Calculated properties

| Crystal | Space group | Theory | Volume per atom [Å3/atom] | measured |
|---|---|---|---|---|
| rubidium ferrite | Ima2 | r2SCAN+U+rVV10 | 16.7 | RbFeO2 (Pbca): volume 16.86 Å³/atom (298 K, diffraction) |